Simulation summary

HSE06 predicts that an orthorhombic BeZnSe2(110) slab (space group Pmn2_1, orthorhombic) (d_slab = 10.2 Å) has a calculated direct band gap of 2.618 eV.

PBEsol+D3 predicts that a rhombohedral Hg3ZnTe4(11-20) slab (space group R3m, rhombohedral) (d_slab = 11.3 Å) has a calculated direct band gap of 0.916 eV.

HSE06 gives trigonal KIrS2 (space group P-3m1, trigonal) a calculated direct band gap of 2.549 eV.

GAM predicts that HfZr3Se8 (space group R-3m) has a calculated direct band gap of 0.362 eV.

HISS predicts that cubic AcSCl (space group F-43m, cubic) has a calculated direct band gap of 5.189 eV.

HSE06+D3 predicts that an ultrathin sheet of monoclinic Hf2ZrS4Se2 (space group C2, monoclinic) (1 monolayer) has a calculated direct band gap of 2.426 eV and a m_h* (harmonic average over directions) of 0.245 m_e.

r²SCAN gives a t-HfO2(100) slab (d_slab = 5.3 Å) (remark: doubtful: the cell's symmetry or starting geometry may have kept it from a lower structure) a calculated direct band gap of 3.098 eV. When bulk HfO2 (monoclinic, P21/c) is measured, the smallest direct gap is 5.61 eV (powder, 300 K, diffuse reflectance).

HSE06 gives a tetragonal K3InBr4(100) slab (space group I4/mmm, tetragonal) (d_slab = 9.8 Å) a calculated direct band gap of 3.481 eV.

r²SCAN predicts that a LaYbO3 perovskite(100) slab (d_slab = 12.0 Å) (remark: 4f levels left out) has a calculated direct band gap of 3.660 eV.

HISS gives a monoclinic Ga5PAs2Sb2(010) slab (space group Cm, monoclinic) (d_slab = 6.1 Å) a calculated direct band gap of 1.114 eV.

HSE06 gives a monoclinic Sr2ZrSnO6(010) slab (space group P2_1/c, monoclinic) (d_slab = 8.7 Å) a calculated direct band gap of 4.147 eV.

r²SCAN gives LaAuS2 (space group C2/m) a calculated direct band gap of 1.915 eV.

HSE06 predicts that the (001) surface of Sr2SnS3 (space group C2/c) (4.0 Å film) has a calculated direct band gap of 1.567 eV.

PBEsol gives hexagonal LiBaBi (space group P6_3/mmc, hexagonal) a calculated direct band gap of 0.584 eV.

r²SCAN gives the (100) surface of Mg2Cd3STe4 (space group Imm2) (6.7 Å film) a calculated direct band gap of 2.421 eV.

HSE06+D3 predicts that an ultrathin sheet of triclinic LiCN4H2O (space group P-1, triclinic) (1 monolayer) has a calculated direct band gap of 5.710 eV.

HSE06 gives tetragonal Cs2PtF4Cl2 (space group I4/mmm, tetragonal) a calculated direct band gap of 3.797 eV.

HSE06 predicts that a monoclinic Rb5H3Cl2(100) slab (space group C2/m, monoclinic) (d_slab = 18.7 Å) has a calculated direct band gap of 3.046 eV.

HSE06+D3(BJ) gives an ultrathin sheet of monoclinic WMo2S5Te (space group Cm, monoclinic) (2 layers thick) a calculated direct band gap of 1.265 eV and a m_h* (harmonic average over directions) of 1.443 m_e.

LDA gives an orthorhombic CaZnO2(001) slab (space group Pnma, orthorhombic) (d_slab = 10.7 Å) a calculated direct band gap of 1.991 eV.

HSEsol gives a sheet of PbFI (space group P4/nmm) (1 layer) a calculated direct band gap of 3.511 eV.

HISS gives the (100) surface of Ba2Y2Ge2O (space group I4/mmm) (4.6 Å film) a calculated direct band gap of 0.158 eV.

PBEsol gives BaAgSF (space group P4/nmm) a calculated direct band gap of 1.457 eV.

HSE06 gives trigonal MgZn3S3Se (space group P3m1, trigonal) a calculated direct band gap of 2.792 eV.

optB86b-vdW gives a (010) film of IrAsTe (about 12 Å thick) a calculated direct band gap of 0.657 eV.

HSE12s+SOC gives an ultrathin sheet of rhombohedral CoI3 (space group R-3, rhombohedral) (3 layers thick) a calculated direct band gap of 1.466 eV.

HSE06 predicts that a monoclinic KTlO(010) slab (space group C2/m, monoclinic) (d_slab = 7.2 Å) has a calculated direct band gap of 2.050 eV.

r2SCAN+D3(BJ)-ATM predicts that the (11-20) surface of CuHfNS (space group R-3m) (3.6 Å film) has a calculated direct band gap of 1.165 eV.

r2SCAN-L gives a sheet of NbSe2IBr (space group P-1) (2 layers) a calculated direct band gap of 1.207 eV.

HSE06 predicts that a tetragonal La5PSb4(100) slab (space group I4/mmm, tetragonal) (d_slab = 9.0 Å) has a calculated direct band gap of 0.668 eV.

PBEsol gives orthorhombic SrCaZnAs2 (space group Cmc2_1, orthorhombic) a calculated direct band gap of 0.737 eV.

rMS-RPBEl gives an ultrathin sheet of orthorhombic LaBrI2 (space group Cmcm, orthorhombic) (2 layers thick) a calculated direct band gap of 2.767 eV.